Calculated properties

crystal, symmetry, system, functional, volume per atom [Å³/atom], observed
LiCaSb, P4/nmm, -, r2SCAN+rVV10, 24.7, -
As23 Ir8 N1, Pm, nonmagnetic calculation, r²SCAN, 18.9, -
In31 Os1 S32 Te16, Cm, -, r2SCAN+rVV10, 30.7, -
AuSn7Ge16O48, C2, -, r²SCAN, 13.2, -
β-Ca3Al2N4, -, -, r2SCAN+rVV10, 13.1, "volume 13.42 Å³/atom (293 K, diffraction)"
rubidium tellurite, C2/m, -, HSE06, 24.1, volume 22.73 Å³/atom (diffraction)
potassium diselenide, P-62m, -, r2SCAN+rVV10, 33.8, -
O32 Os1 Sc8 V7, C2, -, r²SCAN, 10.4, -
O1 Sc2, R-3m, -, r2SCAN+rVV10, 15.4, -
Al3 Mn4 V2, P-3m1, -, r²SCAN, 13.9, -
Al1 Co1 Fe6, R3m, -, r²SCAN, 11.8, -
Mo1 Pd3 Pt3, P63/m, -, r²SCAN, 15.1, -
inverse spinel zinc orthostannate, Imma, -, r2SCANh, 11.5, -
Cr1 Hf3 O32 Sr24, P4/mmm, -, r²SCAN, 17.2, -
Nb7 Ti1, I4/mmm, -, PBEsol, 17.4, -
Hf1 Rh2 Sn2, I4/mmm, -, r²SCAN, 19.7, -